Calculated properties

We ran MACE-MPA-0 (machine-learned potential) on Ta2O5 (space group Cm) and found that its formation energy per atom is -3.0 eV/atom. As measured, Ta2O5 (β) has a formation enthalpy of -489 kcal/mol (powder, 298.15 K, combustion bomb calorimetry). When SiGeO$_4$ (space group C222$_1$) is calculated with HSE06@PBE, the calculated energy band gap is 6.3 eV. When the (111) surface of Au (space group Fm-3m) (7.2 Å film) is calculated with PBE, the work function Φ is 5.2 eV. Measurements on the (111) surface of Au (Fm-3m) find a work function of 5.31 eV ((111) face). When a slab model of the (001) surface of FeNi (~8 Å thick ({311} of the parent cubic lattice), outermost Fe replaced by Mn) is calculated with LDA (VWN), the DOS near E$_F$ (about ±0.2 eV) is 1.055 states/eV per atom, the spin polarization near E$_F$ is -24.96 % and the largest atomic spin magnetic moment is 3.382 Bohr magnetons. We ran PW91 on the PtPdNa$_4$As$_4$ (100) surface (space group C2/m) (thickness t = 20.4 Å) and found that its DOS near E$_F$ (about ±0.2 eV) is 0.120 states/eV per atom. When NbVN2 (space group Pmm2) is calculated with MACE-MPA-0 (machine-learned potential), the bulk modulus is 307 GPa. We ran PBEsol on orthorhombic MgGeN2 (space group Pna21) and found that its cell parameter a is 5.499 Å, its length of lattice vector b is 6.620 Å, its c-axis lattice parameter is 5.174 Å, its density is 4.407 g/cm3, its average distance from each atom to its closest neighbor is 1.913 Å and its separation of the closest pair of atoms is 1.853 Å. Measurements on it find a = 5.494, b = 6.611, c = 5.166 Å (wurtzite-derived orthorhombic, powder, on the paper's own axes) and a density of 4.41 g/cm³ (X-ray density, X-ray powder diffraction). When SnGeBi$_4$Te$_8$ (space group C2/m) is calculated with PBE0@PBE, the calculated energy band gap is 1.2 eV. We ran rev-vdW-DF2 on a neutral W-on-Mo antisite (site 1 of 2) in Mo3WS8 (space group Imm2) (24-atom cell) and found that its calculated largest energy gap near the Fermi level is 0.883 eV and its calculated energy of the lowest unoccupied state relative to the highest occupied state is 0.883 eV. When the (10-10) surface of Y2In (space group P63/mmc) (18.5 Å film) is calculated with PBEsol, the E$_{surf}$ is 1.2 J m⁻². We ran PBE on an ultrathin sheet of Ga$_8$Se$_5$S$_3$ and found that its average distance from each atom to its closest neighbor is 2.428 Å, its distance between the outermost atomic planes is 4.939 Å, its cell parameter a is 3.757 Å, its length of lattice vector b is 12.99 Å and its mean interatomic distance between gallium and its 4 nearest neighbouring atoms is 2.459 Å. When the ZnCd$_2$S$_2$Se (100) surface (space group Imm2) (thickness t = 4.1 Å) is calculated with PBEsol, the average distance from each atom to its closest neighbor is 2.340 Å, the extent of the slab's atomic coordinates along the surface normal is 2.741 Å and the separation of the closest pair of atoms is 2.261 Å. We ran AM05 on the (100) surface of NbAs2 (space group C2/m) (4.1 Å film) and found that its work function Φ is 4.9 eV. We ran PBEsol on a neutral Si-site vacancy (site 3 of 3) in Ni$_2$Pd$_2$GeSi$_3$ (space group Pm) (pure-element reservoirs, 32-atom supercell) (remark: doubtful: it includes the strain energy of another functional's geometry) and found that its defect formation energy is 1.6 eV. We ran LAK on a neutral Y-site vacancy in NaCl-type YSb (32 atoms/cell) and found that its DOS near E$_F$ (about ±0.4 eV) is 0.249 states/eV per atom. When an ultrathin sheet of CrPI (space group R3m) (layer number N = 1) is calculated with rev-vdW-DF2, the average distance from each atom to its closest neighbor is 2.505 Å, the distance between the outermost atomic planes is 3.072 Å and the cell parameter a is 3.569 Å.